{"compound": "wurtzite InAs", "space_group": "P63mc", "method": "HSE06", "calculated smallest direct gap [eV]": 0.191, "expt.": "InAs (wurtzite, P63mc): band gap = 0.44 eV (nanostructure, 300 K, polarized photocurrent spectroscopy)"}
{"compound": "PbAl2TiO6", "space_group": "I-42m", "method": "LAK", "calculated smallest direct gap [eV]": 1.514}